| formula | symmetry | case | functional | remark | result | measured |
|---|---|---|---|---|---|---|
| CdSiP2 chalcopyrite | - | (100) in-plane biaxial strain of -1% | r2SCAN0 | - | computed lowest direct band-gap energy E_dir 2.723 eV | unstrained CdSiP2 (chalcopyrite, I-42d): smallest direct gap 2.65 eV (293 K, thermoreflectance) |
| orthorhombic Au2 Ca1 Ge1 S4 | I222 | with the lattice vectors of CaAg2GeS4 | HSE | - | lowest zone-centre optic mode frequency (negative when imaginary) 19.14 cm^-1 | - |
| trigonal Be1 Cd3 Te4 | P3m1 | - | HSE | - | computed energy band gap 1.81 eV | - |
| LaRhPb3 | I4mm | - | r2SCAN-L | - | formation energy -0.37 eV/atom | - |
| trigonal I6 V1 Zr1 | P-31m | - | PET-OMat-S+D3(BJ) (machine-learned potential) | not the ground state | volume 35.8 Å³ per atom | - |
| tetragonal Cd1 Mg2 Se4 Zn1 | P-4m2 | (110) in-plane biaxial strain of +2% | r²SCAN | - | volume 26.3 Å³ per atom | - |
| hexagonal close-packed Ru | - | uniaxial strain ∥ [1-100]: -2% | AM05 | - | volume 13.0 Å³ per atom | unstrained Ru (P63/mmc): volume 13.55 Å³/atom (diffraction) |
| hexagonal Ag1 Au1 Nb1 | P63/mmc | - | GGA-PBEsol | - | lowest zone-centre optic mode frequency (negative when imaginary) 58.32 cm^-1 | - |
| tetragonal Cs1 Na2 Rb1 S2 | P4mm | - | PET-OMAD-S+D3(BJ) (machine-learned potential) | - | C44 10.51 GPa; Poisson's ratio from the Hill-averaged bulk and shear moduli 0.295; longitudinal wave speed cL in a polycrystal 3.578 km/s; vt (polycrystal) 1.928 km/s; Debye temperature from elastic wave velocities 214.7 K | - |
| MgSO4 | I-4 | - | BLYP | without LO-TO splitting | highest-frequency Γ mode without LO–TO splitting 1023 cm^-1 | MgSO4 (Pnma): highest zone-centre phonon 1256 cm⁻¹ (powder, Raman spectroscopy) |
| Fe5Ni3 | R32 | - | r²SCAN | - | N(E) within ~0.2 eV of EF 0.692 states/eV per atom; DOS spin polarization near EF -61.33 %; largest local spin magnetic moment μ_spin 2.992 μ_B | - |
| BiAsO4 | I41/a | -1.5% biaxial strain in the (110) plane | r2SCAN+D3(BJ)-ATM | - | ΔE vs. the undeformed cell 3.574 meV/atom; average in-plane stress (tensile positive) -3.086 GPa | - |
| orthorhombic Cu2GeSe3 | - | - | r²SCAN | - | N(E) within ~0.4 eV of EF 0.170 states/eV per atom | - |
| monoclinic As1 Ir2 Sb1 Se2 | P21 | uniaxial strain ∥ [001]: -0.75% | PET-OMAD-S (machine-learned potential) | - | ΔE vs. the undeformed cell 0.854 meV/atom; σ (uniaxial, tension positive) -1.952 GPa | - |
| cubic Cr1 Mn1 Nb2 | Fm-3m | uniaxial strain ∥ [001]: +2% | HISS | - | volume 14.5 Å³ per atom | - |
| zinc blende InN | - | - | GGA-PBEsol | - | κl,avg (300 K) 115.9 W m⁻¹ K⁻¹; average κL at 300 K (isotopically pure) 117.4 W m⁻¹ K⁻¹ | InN (P63mc): thermal conductivity 1.2 W/(cm K) |
| Ba2LaBiO6 | C2/m | -1.5% uniaxial strain along [010] | GGA-PBEsol | - | computed energy band gap 2.07 eV | unstrained Ba2LaBiO6 (monoclinic double perovskite, C2/m): optical gap 1.77 eV (powder, diffuse reflectance) |
| LaCuAl6 | P4/mmm | - | LDA | - | formation energy -0.30 eV/atom | - |
| ZrWIr6 | P-6m2 | on the lattice of TaWIr6 | r²SCAN | - | N(E) within ~0.2 eV of EF 0.388 states/eV per atom | - |
| monoclinic B3 Ga1 Lu1 Y3 | Cm | - | r²SCAN | - | formation energy -0.35 eV/atom | - |
| orthorhombic As1 In4 N2 Sb1 | Pmm2 | - | r²SCAN | - | N(E) within ~0.2 eV of EF 0.146 states/eV per atom | - |
| tetragonal Bi2 O1 S2 | P4/nmm | (110) in-plane biaxial strain of +3% | r2SCAN+D3(BJ) | - | lowest zone-centre optic mode frequency (negative when imaginary) -103.3 cm^-1 | - |
| tetragonal As2 Cd1 | I4122 | uniaxial strain ∥ [110]: -2.25% | HSE | - | unit cell dimension a 7.971 Å; c-axis lattice parameter 4.746 Å; ρ 5.778 g/cm3; mean NN distance 2.526 Å; shortest As–neighbor distance in the first coordination shell 2.431 Å; distance from As to its farthest first-shell neighbor 2.725 Å | unstrained As2 Cd1 (tetragonal, I4122): a = 7.954, c = 4.678 Å (300 K), density 5.8 g/cm³ |
| rhombohedral Ge2 O3 | R-3 | - | LDA | - | effective mass of electrons 1.28 m_e | - |
| orthorhombic Cu1 Ir2 Mg3 | Cmmm | - | HSE | - | computed energy band gap 0.00 eV | - |
| CsHF | C2/m | - | GGA-PBEsol | - | volume 22.6 Å³ per atom | - |
| orthorhombic S1 Sc3 Se2 | Immm | uniaxial strain ∥ [001]: +1% | r²SCAN | - | distance from Se to its farthest first-shell neighbor 2.853 Å; avg. transverse strain εT -0.295 % | - |
| monoclinic Cd1 Pb2 S2 Se1 | C2/c | - | r²SCAN | - | volume 25.5 Å³ per atom | - |
| tetragonal Cu2 Ge2 Nd1 | I4/mmm | - | MACE-MPA-0 (machine-learned potential) | - | lowest zone-centre optic mode frequency (negative when imaginary) 30.98 cm^-1 | - |
| monoclinic Al5 Nb1 | Cm | - | HSE | - | N(E) within ~0.2 eV of EF 0.300 states/eV per atom | - |
| orthorhombic Ag6 Sc3 Y1 | Amm2 | - | PET-MAD-S 1.6 (machine-learned potential) | - | largest normal-mode wavenumber at the simulation cell's Brillouin-zone center 208.5 cm^-1; energy relative to the composition-weighted average of Sc2Ag3 and Y2Ag3 in their I4/mmm forms 11.46 meV/atom | - |
| tetragonal In1 Ru3 V2 | P4/mmm | - | GGA-PBEsol | - | volume 14.2 Å³ per atom | - |